First-principles data

* Fe1 Sc2 V3 (P6_3/mmc), on the lattice of Sc2Mn3Fe: SevenNet-l3i5 (machine-learned potential) G_VRH 8.96 GPa, Young's modulus E in the Hill approximation 26.43 GPa, elastic tensor component C11 184.4 GPa, elastic tensor component C12 169.1 GPa, elastic tensor component C13 163.3 GPa, elastic tensor component C33 190.5 GPa
* Co2 Cu1 Pd2 (I4mm): EAM (force field) G_VRH 53.35 GPa, Young's modulus E in the Hill approximation 144.4 GPa, elastic tensor component C11 250.6 GPa, elastic tensor component C12 99.02 GPa, elastic tensor component C13 146.1 GPa, elastic tensor component C33 190.6 GPa
* LaMnAl (Imma): MACE-MPA-0 (machine-learned potential) G_VRH 31.72 GPa, Young's modulus E in the Hill approximation 82.52 GPa, νH 0.301, polycrystalline longitudinal elastic wave velocity vl 4.365 km s⁻¹, polycrystalline transverse sound velocity 2.330 km s⁻¹, Debye temperature derived from elastic moduli 281.2 K
* Ca1 Sb4 (P2_1/c): r²SCAN G_VRH 12.56 GPa, Young's modulus E in the Hill approximation 33.09 GPa, νH 0.317, polycrystalline longitudinal elastic wave velocity vl 3.132 km s⁻¹, polycrystalline transverse sound velocity 1.621 km s⁻¹
* I4 Rb2 S1 (I4/mmm): AM05 G_VRH 3.72 GPa, Young's modulus E in the Hill approximation 9.33 GPa, elastic tensor component C11 12.08 GPa, elastic tensor component C12 2.92 GPa, elastic tensor component C13 3.77 GPa
* Cu4 Pt5 Rh1 (P4/mmm): PET-OMat-S (machine-learned potential) G_VRH 68.71 GPa, Young's modulus E in the Hill approximation 184.3 GPa, elastic tensor component C11 319.9 GPa, elastic tensor component C12 123.4 GPa, elastic tensor component C13 160.3 GPa, elastic tensor component C33 227.4 GPa
* Mg4 Se1 Te4 Zn1 (I-4m2), on the lattice of Cd4ZnSeTe4: GGA-PBEsol G_VRH 14.33 GPa, Young's modulus E in the Hill approximation 37.96 GPa, elastic tensor component C11 59.66 GPa, elastic tensor component C12 18.46 GPa, elastic tensor component C13 29.86 GPa
* Ag2 Li7 (P-31m): MACE-MPA-0 (machine-learned potential) G_VRH 8.28 GPa, Young's modulus E in the Hill approximation 22.46 GPa, elastic tensor component C11 44.25 GPa, elastic tensor component C12 19.59 GPa, elastic tensor component C13 13.19 GPa, elastic tensor component C33 55.35 GPa
* Ca3 Se4 Sn1 (P4/mmm): MACE-MPA-0 (machine-learned potential) G_VRH 27.21 GPa, Young's modulus E in the Hill approximation 68.36 GPa, elastic tensor component C11 85.62 GPa, elastic tensor component C12 37.30 GPa, elastic tensor component C13 19.56 GPa, elastic tensor component C33 96.27 GPa
* MgSnBr6 (R-3): GGA-PBEsol G_VRH 14.85 GPa, Young's modulus E in the Hill approximation 36.97 GPa, elastic tensor component C11 38.15 GPa, elastic tensor component C12 10.23 GPa, elastic tensor component C13 18.43 GPa
* BeCu2SiTeSe3 (P1): PET-MAD-S 1.6 (machine-learned potential) G_VRH 32.63 GPa, Young's modulus E in the Hill approximation 83.91 GPa, νH 0.286, polycrystalline longitudinal elastic wave velocity vl 4.559 km s⁻¹, polycrystalline transverse sound velocity 2.497 km s⁻¹, Debye temperature derived from elastic moduli 300.6 K
* Mn2PtPd (Pmmm): PET-OMat-S (machine-learned potential) (remark: not the ground state) G_VRH 50.28 GPa, Young's modulus E in the Hill approximation 132.5 GPa, νH 0.318, polycrystalline longitudinal elastic wave velocity vl 4.080 km s⁻¹, polycrystalline transverse sound velocity 2.109 km s⁻¹, Debye temperature derived from elastic moduli 284.4 K
* Co1 Mn4 Nb1 (F-43m): r²SCAN (remark: doubtful) G_VRH 79.72 GPa, Young's modulus E in the Hill approximation 206.5 GPa, elastic tensor component C11 281.8 GPa, elastic tensor component C12 111.1 GPa, elastic tensor component C44 76.15 GPa, νH 0.295
* Ge1 Nb4 Si3 W2 (Imma): PET-MAD-S 1.6 (machine-learned potential) G_VRH 107.5 GPa, Young's modulus E in the Hill approximation 272.4 GPa, highest Gamma-point phonon wavenumber of the calculated cell 427.8 1/cm, total-energy difference E − E(ordered Amm2) 1.791 meV/atom, νH 0.267, polycrystalline longitudinal elastic wave velocity vl 5.918 km s⁻¹
* LaCoSn (P4/nmm): MACE-MPA-0 (machine-learned potential) G_VRH 24.88 GPa, Young's modulus E in the Hill approximation 64.85 GPa, elastic tensor component C11 99.58 GPa, elastic tensor component C12 36.51 GPa, elastic tensor component C13 32.10 GPa, elastic tensor component C33 94.18 GPa
* TiInCl6 (R-3): SevenNet-l3i5 (machine-learned potential) G_VRH 15.40 GPa, Young's modulus E in the Hill approximation 36.09 GPa, νH 0.172, polycrystalline longitudinal elastic wave velocity vl 3.532 km s⁻¹, polycrystalline transverse sound velocity 2.223 km s⁻¹, Debye temperature derived from elastic moduli 249.1 K
* Co2 Pd1 Pt1 (Pmmm): EAM (force field) G_VRH 66.19 GPa, Young's modulus E in the Hill approximation 180.6 GPa, νH 0.365, polycrystalline longitudinal elastic wave velocity vl 4.809 km s⁻¹, polycrystalline transverse sound velocity 2.220 km s⁻¹, Debye temperature derived from elastic moduli 317.0 K
* As1 Hg1 P1 (P3m1): r²SCAN (remark: doubtful: it relaxed to a cell whose proportions differ from the given one's by over 8%) G_VRH 12.42 GPa, Young's modulus E in the Hill approximation 31.93 GPa, elastic tensor component C11 95.99 GPa, elastic tensor component C12 18.34 GPa, elastic tensor component C13 7.43 GPa
* Al3 N1 P2 (P3m1): WC G_VRH 47.32 GPa, Young's modulus E in the Hill approximation 123.1 GPa, elastic tensor component C11 162.3 GPa, elastic tensor component C12 69.08 GPa, elastic tensor component C13 59.91 GPa, elastic tensor component C33 231.6 GPa
* ScRh4In3 (R-3m): MACE-MPA-0 (machine-learned potential) G_VRH 51.07 GPa, Young's modulus E in the Hill approximation 136.8 GPa, elastic tensor component C11 230.9 GPa, elastic tensor component C12 104.6 GPa, elastic tensor component C13 88.29 GPa, elastic tensor component C33 253.7 GPa
* lonsdaleite (C) (P6_3/mmc): CHGNet 0.3.0 (machine-learned potential) G_VRH 202.9 GPa, Young's modulus E in the Hill approximation 508.4 GPa, elastic tensor component C11 640.9 GPa, elastic tensor component C12 234.4 GPa, elastic tensor component C13 136.6 GPa, elastic tensor component C33 788.5 GPa; vs lab value: C (Fd-3m): shear modulus 535.1 GPa (single crystal, 0 K); C (diamond, Fd-3m): Young's modulus 1180 GPa (polycrystal, CVD)
* K2HgGeSe4 (I-42m): MACE-MPA-0+D3(BJ) (machine-learned potential) G_VRH 10.18 GPa, Young's modulus E in the Hill approximation 26.99 GPa, elastic tensor component C11 39.46 GPa, elastic tensor component C12 18.33 GPa, elastic tensor component C13 11.39 GPa, elastic tensor component C33 75.05 GPa
* Ag1 Sc1 Sr1 Te3 (P2_1/m): GGA-PBEsol G_VRH 17.58 GPa, Young's modulus E in the Hill approximation 45.93 GPa, νH 0.307, polycrystalline longitudinal elastic wave velocity vl 3.220 km s⁻¹, polycrystalline transverse sound velocity 1.700 km s⁻¹
* Ag1 Au7 Pd1 Sn3 (Imm2): PET-OMat-S (machine-learned potential) G_VRH 6.81 GPa, Young's modulus E in the Hill approximation 19.97 GPa, νH 0.466, polycrystalline longitudinal elastic wave velocity vl 2.771 km s⁻¹, polycrystalline transverse sound velocity 0.696 km s⁻¹, Debye temperature derived from elastic moduli 88.36 K